indium monoselenide, two-dimensional (2D) nanosheet by PBEsol → electron affinity 4.6 eV
rutile molybdenum dioxide in P42/mnm by LDA (VWN) → density of states within about 0.2 eV of the Fermi level 1.131 states/eV per atom, largest spin moment on one atom 0.000 μB
SnPtS4 in P-3m1 by r2SCAN+rVV10 → calculated smallest direct gap 1.495 eV
SnGe7Si4 in Cm by LDA → formation energy 0.1 eV per atom
titanium orthosilicate in F-43m by MACE-MPA-0 (machine-learned potential) → highest zone-centre vibration of the computed cell 1088 cm⁻¹
TiMoGeSi3 in C2 by PBEsol → volume 14 Å³ per atom
Hf2TaS5Se in Cm, +1.5% biaxial strain in the (001) plane by PBE+D3(BJ) → longest distance from Ta to its first shell of neighbours 2.590 Å, strain normal to the (001) plane -0.550 %
PdNi3Ge4 in Pm, at 15 GPa by r²SCAN → calculated band gap 0.0 eV
Pt3Ga7 in Im-3m by PBEsol (remark: doubtful) → density of states within about 0.4 eV of the Fermi level 0.281 states/eV per atom
Sr5Al9 in R-3m, +2% biaxial strain in the (0001) plane, other dimensions held by PBE → mean distance to the nearest neighbour 2.996 Å, shortest distance from Al to its first shell of neighbours 2.726 Å, longest distance from Al to its first shell of neighbours 3.497 Å
MgCu2 in Fd-3m, at 5 GPa by EAM (force field) → volume 15 Å³ per atom; vs lab value: MgCu2 (Fd-3m) at ambient pressure: volume = 14.42 Å³/atom (diffraction)
KMgYN2 in P-4m2, at 1 GPa by revPBE+SOC → electron effective mass 0.34 electron masses
β-quartz silica by MACE-MPA-0 (machine-learned potential) → energy relative to the Pccn structure -4.53 meV/atom
WSSe in Cm, +1.5% uniaxial strain along [010] by PBE+D3(BJ) → volume 19 Å³ per atom
W4S7Te in Cm, -0.8% uniaxial strain along [100] by GFN1-xTB (tight binding) → volume 17 Å³ per atom
RhCo in P3m1 by PBEsol → volume 12 Å³ per atom